In experiments on KCoC4O4 (C2/c), the volume is 17.84 Å³/atom (diffraction).
Q: What does r2SCAN meta-GGA give for KCoC4O4 in C2/c, #15?
A: The volume is 18 Å3/atom.